[MACE-MPA-0+D3(BJ) (machine-learned potential)] Ba₂LaBiO₆ [No. 148]: average volume per atom = 17.2 Å³ per atom
[SevenNet-0 (machine-learned potential)] ordered CuCo₄In₂.₅Ga₀.₅ [No. 139]: average volume per atom = 14.1 Å³ per atom
[PBEsol] ordered In₀.₂₅Ga₀.₇₅P₀.₂₅As₀.₇₅ [No. 25]: average volume per atom = 23.3 Å³ per atom
[HSE06] ZnIn2SnN4 [Pm]: average volume per atom = 14.5 Å³ per atom
[r2SCAN] ordered Ga₀.₇₅Al₀.₂₅P₀.₅Sb₀.₂₅As₀.₂₅ [No. 1]: average volume per atom = 22.9 Å³ per atom
[PBEsol] BaSrMgS₂I₂ [No. 65]: average volume per atom = 29.6 Å³ per atom
[MS-B86bl] MnPt₆In [No. 123]: average volume per atom = 15.3 Å³ per atom
[r2SCAN] CaBi₂GeO₆ [No. 146]: average volume per atom = 13.6 Å³ per atom
[PBEsol] coesite (silica), ε_biax = -1.6% in the (010) plane: average volume per atom = 11.3 Å³ per atom [measured: unstrained SiO2 (C2/c): volume = 11.39 Å³/atom (diffraction)]
[N12] lutetium tantalate [No. 141]: average volume per atom = 13.9 Å³ per atom [measured: LuTaO4 (P2/c): volume = 11.92 Å³/atom (diffraction)]
[GAM] HfTa₇ [No. 123]: average volume per atom = 18.8 Å³ per atom
[rev-vdW-DF2] Na₂La₂BiCl₅ [No. 139]: average volume per atom = 34.4 Å³ per atom
[r2SCAN] AgCu₂AlTe₄ [No. 121]: average volume per atom = 27.7 Å³ per atom
[r2SCAN] Ti₄CdSiC₂ [No. 187]: average volume per atom = 13.9 Å³ per atom
[AM05] CaLiBi [No. 194]: average volume per atom = 25.5 Å³ per atom
[SevenNet-l3i5+D3(BJ) (machine-learned potential)] KAlTe₂ [No. 15]: average volume per atom = 34.5 Å³ per atom